Be3Al2C3 (Cm) | HSE06 with spin-orbit coupling | calculated bandgap 1.37 eV
BiVMoO₇ (P-1) | DFT-HSE06 | calculated bandgap 2.70 eV
NiPt (Fd-3m) | DFT-r2SCAN | calculated bandgap 0.00 eV; vs experiment: Pt0.5Ni0.5 (alloy, disordered fcc, Fm-3m): band gap 0 eV (a metal, no gap)
KMg₂RhSb₃O₁₁(OH) (P-1) | DFT-r2SCAN | calculated bandgap 1.66 eV
Cu3O2(O2) (P21/c) | r²SCAN+U+rVV10 | calculated bandgap 1.15 eV
Li₃Sn₇Te₁₀ (P4/mmm) | DFT-r2SCAN | calculated bandgap 0.00 eV
Sr₁₆Hf₇WO₃₂ (P2/m) | PBE0 | calculated bandgap 2.41 eV
K₂PdSi₅S₁₂ (C2/m) | DFT-r2SCAN | calculated bandgap 1.65 eV
Nd4SnBiON (Pmn21) | SCAN (remark: 4f levels left out) | calculated bandgap 0.00 eV
NaLa₇Ta₇IO₃₂ (P1) | r²SCANh | calculated bandgap 4.45 eV
Cu₇Mn₄InGe₄Se₁₆ (P1) | DFT-HSE06 | calculated bandgap 0.00 eV
ThCu₂P₂ (P-3m1) | r²SCAN+rVV10 | calculated bandgap 0.19 eV
(CO₂)₂(SO₃) (P2₁) | DD-r²SCANH | calculated bandgap 9.67 eV
La₅Pt₂Bi₃Sb₂ (P-3m1) | DFT-HSE06 | calculated bandgap 0.00 eV
BeSi₄O₉ (C2) | HSEsol | calculated bandgap 7.55 eV
monoclinic K₁.₅Na₀.₅SeO₄ | DFT-HSE06 | calculated bandgap 5.96 eV
ordered Sn₀.₅Ge₀.₅F₂ (P2₁) | DFT-HSE06 | calculated bandgap 4.69 eV
Li₃BiZn₂O₆ (P3₁12) | DFT-HSE06 | calculated bandgap 3.16 eV
SiTeCl₂ (Cmcm) | DFT-HSE06 | calculated bandgap 3.06 eV
Na₈SrZnW₂N₈ (C2) | DFT-HSE06 | calculated bandgap 2.70 eV
Hg2(S2)(SO4) (C2) | QSGW | calculated bandgap 4.33 eV
V₆Mo₅Ru (Immm) | DFT-r2SCAN | calculated bandgap 0.00 eV
PbTaO2N (P31) | DFT-r2SCAN | calculated bandgap 2.48 eV
LiBO2 (I-42d) | DD-r²SCANH | calculated bandgap 11.43 eV; vs experiment: LiBO2 (P21/c): optical gap 7.56 eV (vacuum-UV transmission cutoff)